First-principles data

When NbV5Mo2 [I4/mmm] is calculated with DFT (r2SCAN), the magnetic moment on the molybdenum atom is -0.07 μ_B.
We ran DFT (r2SCAN) on Ti3Fe5B2 [P4/mbm] and found that its magnetic moment on the boron atom is -0.09 μ_B.
When TlNpBr5 [C2/c] is calculated with r2SCAN+U, the magnetic moment on the neptunium atom is 2.98 μ_B.
We ran DFT (r2SCAN) on VCo [Pm-3m] and found that its magnetic moment on the vanadium atom is 0.48 μ_B and its magnetic moment on the cobalt atom is 1.56 μ_B.
We ran r2SCAN+rVV10 on Cs3Bi2 [C2/c] and found that its magnetic moment on the bismuth atom is 0.15 μ_B.
We ran r2SCAN+U on SrBiMn2O6 [Cm] and found that its magnetic moment on the manganese atom is 3.12 μ_B.
We ran r2SCAN+rVV10 on LiUCl6 [C2] and found that its magnetic moment on the uranium atom is 1.09 μ_B.
When C28H46Ni [P-1] is calculated with r2SCAN+rVV10, the magnetic moment on the nickel atom is 1.23 μ_B.
When beta′-NbRu is calculated with DFT (r2SCAN), the magnetic moment on the niobium atom is 0.06 μ_B and the magnetic moment on the ruthenium atom is 0.37 μ_B.
When Zr2CrIn [P4/mmm] is calculated with DFT (r2SCAN), the magnetic moment on the zirconium atom is -0.30 μ_B and the magnetic moment on the chromium atom is 1.66 μ_B.
We ran r2SCAN+rVV10 on Tl3Cr2USe6 [C2/m] and found that its magnetic moment on the chromium atom is 3.20 μ_B and its magnetic moment on the uranium atom is 2.19 μ_B.
We ran DFT (r2SCAN) on EuBN2 [R-3c] and found that its magnetic moment on the europium atom is 6.20 μ_B.
We ran DFT (r2SCAN) on Co2FePdSe6 [R3] and found that its magnetic moment on the iron atom is 2.25 μ_B.
When FeNi3Rh [Cmcm] is calculated with DFT (r2SCAN), the magnetic moment on the iron atom is 3.16 μ_B and the magnetic moment on the rhodium atom is 0.77 μ_B.
We ran DFT (r2SCAN) on VAsO4 [P21/c] and found that its magnetic moment on the vanadium atom is 1.44 μ_B.
When ZrNi12Al3 [P4/mmm] is calculated with DFT (r2SCAN), the magnetic moment on the zirconium atom is -0.04 μ_B.
When UPu2F8 [C2/m] is calculated with r2SCAN+U, the magnetic moment on the uranium atom is 2.47 μ_B and the magnetic moment on the plutonium atom is 4.77 μ_B.
When Rb2CePaTe4 [P2/m] is calculated with r2SCAN+rVV10, the magnetic moment on the cerium atom is 1.15 μ_B and the magnetic moment on the protactinium atom is 1.50 μ_B.
When Ta4Cr2C3As3 [C2/c] is calculated with DFT (r2SCAN), the magnetic moment on the chromium atom is 2.31 μ_B.
When Na4EuSi2Po6 [C2] is calculated with r2SCAN+rVV10, the magnetic moment on the europium atom is 6.92 μ_B.
We ran r2SCAN+U on Pb2MnUO6 [C2/m] and found that its magnetic moment on the manganese atom is 4.22 μ_B and its magnetic moment on the uranium atom is 0.16 μ_B.
When CoFeCrO4 [P4122] is calculated with r2SCAN+U, the magnetic moment on the cobalt atom is -2.47 μ_B and the magnetic moment on the iron atom is 3.99 μ_B.
We ran r2SCAN+U on Ba3FeF9 [Pnma] and found that its magnetic moment on the iron atom is 4.05 μ_B.
We ran r2SCAN+rVV10 on K3Ac2PuSe6 [C2/m] and found that its magnetic moment on the plutonium atom is 4.85 μ_B.
We ran r2SCAN+rVV10 on Tl3AmSe3 [P21/m] and found that its magnetic moment on the americium atom is 6.00 μ_B.
We ran r2SCAN+U on MgCrPuO6 [P-31c] and found that its magnetic moment on the chromium atom is 2.11 μ_B, its magnetic moment on the plutonium atom is 2.11 μ_B and its magnetic moment on the oxygen atom is -0.17 μ_B.
When VNi3Pt3 [P63/m] is calculated with DFT (r2SCAN), the magnetic moment on the vanadium atom is -0.52 μ_B, the magnetic moment on the nickel atom is 0.77 μ_B and the magnetic moment on the platinum atom is 0.16 μ_B.
When CeMnPuO6 [P42nm] is calculated with r2SCAN+U, the magnetic moment on the cerium atom is 0.08 μ_B, the magnetic moment on the manganese atom is 3.39 μ_B and the magnetic moment on the plutonium atom is 2.77 μ_B.
When Tl3Bi2CrSe6 [C2/m] is calculated with r2SCAN+rVV10, the magnetic moment on the chromium atom is 2.96 μ_B.
When CoNi [I41/amd] is calculated with DFT (r2SCAN), the magnetic moment on the cobalt atom is 1.99 μ_B and the magnetic moment on the nickel atom is 0.75 μ_B. Experimentally, CoNi (alloy, Fm-3m) has an ordered moment of 0.65 μB (for Ni, neutron diffuse scattering). Experimentally, CoNi (Fm-3m) has an ordered moment of 1.8 μB (for Co, neutron diffraction).
We ran DFT (r2SCAN) on Na3PaNp2S6 [C2/m] and found that its magnetic moment on the protactinium atom is 1.15 μ_B and its magnetic moment on the neptunium atom is 3.73 μ_B.
When CePu2O4 [Fd-3m] is calculated with r2SCAN+U, the magnetic moment on the cerium atom is 1.12 μ_B and the magnetic moment on the oxygen atom is -0.04 μ_B.